We ran HSE06 hybrid DFT on Si substituting for C (next to 3 Ta and 3 Zr) in Zr2TaC2N in P3m1 (1 in 8) and found that its density of states within about 0.4 eV of the Fermi level is 0.180 states/eV per atom.
We ran DFT-LDA on Sb substituting for Se (site 1 of 3) in Cd4Se3Te in Pc (1 in 12) (remark: doubtful) and found that its net spin moment of the cell is 0.006 μB and its largest spin moment on one atom is 0.001 μB.
When AgCrTiS4 in P2/m is calculated with PBEsol+DMFT, the largest lasting moment of a d shell in the paramagnet is 3.045 μB and the largest instantaneous moment of a d shell is 3.281 μB.
When the (110) facet of Ta-Pt compound TaPt in No. 129 (14.2 Å thick film) is calculated with r2SCAN meta-GGA, the mean distance to the nearest neighbour is 2.641 Å, the distance between the film's outermost nuclei is 11.86 Å and the shortest distance between two atoms is 2.595 Å.
When the (11-20) facet of Sc-Ag-Cu-Al compound Sc4Ag2CuAl in No. 166 (11.8 Å thick film) is calculated with HSE06 hybrid DFT (remark: doubtful: it includes the strain energy of another functional's geometry), the surface energy is 1.32 J/m2.
We ran r2SCAN+rVV10 on Cd_Sn in Zr-Ag-Zn-Sn compound ZrAgZnSn in No. 47 (1/8 substitution) and found that its density of states within about 0.4 eV of the Fermi level is 0.373 states/eV per atom.
When the (11-20) facet of Pb2CdSeTe2 in No. 156 (10.9 Å thick film) is calculated with r2SCAN+rVV10+SOC, the ionization energy is 5.04 eV.
When the (11-20) facet of Ni-Au-Cu-Sn compound Ni2Au3CuSn6 in No. 162 (7.2 Å thick film) is calculated with HSE12, the computed band gap is 0.00 eV.
We ran DFT (PBEsol) on the (001) facet of ordered K0.5Li0.5CuBr2 in No. 23 (8.3 Å thick film) and found that its ionization energy is 5.43 eV.
When As_S (next to 2 Ca and 4 Sn) in calcium tin sulfide CaSn3S4 in No. 65 (1/16 substitution) is calculated with DFT-LDA, the substitution energy is 1.51 eV.
When the W-Ta-Ru compound WTa2Ru5 in No. 42 is calculated with HSE06 hybrid DFT, the volume is 14.7 Å³/atom.
When a neutral H interstitial in Mg8AuAl2 in Immm (44-atom cell) is calculated with HISS, the density of states within about 0.4 eV of the Fermi level is 0.275 states/eV per atom.
When ordered WVS2.5Se1.5 in No. 156 is calculated with r2SCAN+rVV10, the density of states within about 0.4 eV of the Fermi level is 0.165 states/eV per atom, the spin polarisation near the Fermi level is -44.32 % and the largest spin moment on one atom is 1.023 μB.
When a neutral Al vacancy (site 2 of 3) in NbRuCoAl in P4mm (48-atom cell) is calculated with r2SCAN meta-GGA (remark: not the ground state), the mean outward shift of the defect site's first shell of neighbours is -0.024 Å and the largest shift of a host atom is 0.103 Å.
We ran HSE06 hybrid DFT on the Mg-Hf-Ti-Ag compound MgHfTiAg in No. 35 and found that its density of states within about 0.4 eV of the Fermi level is 0.394 states/eV per atom.
When ordered Cd0.2Hg0.4Zn0.4S in No. 160 is calculated with DFT (PBEsol), the shear modulus (Hill average) is 20.75 GPa, the Young's modulus (Hill average) is 56.27 GPa, the elastic constant C11 is 88.77 GPa, the elastic constant C12 is 49.75 GPa and the elastic constant C13 is 48.00 GPa.
We ran r2SCAN meta-GGA on ZnGeAs2 in Ama2 and found that its volume is 22.7 Å³/atom. In experiments on ZnGeAs2 (I-42d), the volume is 22.40 Å³/atom (diffraction).
When the (100) facet of yttrium gold oxide YAuO in No. 129 (5.7 Å thick film) is calculated with SG4, the electron affinity is 2.91 eV.
When ordered GaGeTe0.75S0.25 in No. 6 is calculated with DFT-LDA (remark: doubtful: it includes the strain energy of another functional's geometry), the energy of mixing from GaGeTe and GaGeS in the R-3m structure is 7.521 meV/atom.
We ran HSE12s on a sheet of Zr3TiS8 in R-3m (3 layers) and found that its computed band gap is 1.46 eV.
We ran DFT (PBEsol) on Ge_i^× in ordered Si0.5Ge0.4Sn0.1 in No. 8 (supercell size: 30 atoms, reference: pure elements) and found that its formation energy is 3.03 eV.
When Ti8PbO9 in R3m (close pair) is calculated with HSE06 hybrid DFT, the density of states within about 0.4 eV of the Fermi level is 0.206 states/eV per atom.
We ran HSE06 hybrid DFT on B_i^× in Mg-Ga compound MgGa5 in No. 12 (supercell size: 36 atoms) and found that its density of states within about 0.4 eV of the Fermi level is 0.318 states/eV per atom.
When v_Ta^× (next to 2 Pd and 12 Ta) in Ta-Pd compound Ta3Pd2 in No. 139 (supercell size: 25 atoms) is calculated with r2SCAN-L, the density of states within about 0.4 eV of the Fermi level is 0.748 states/eV per atom.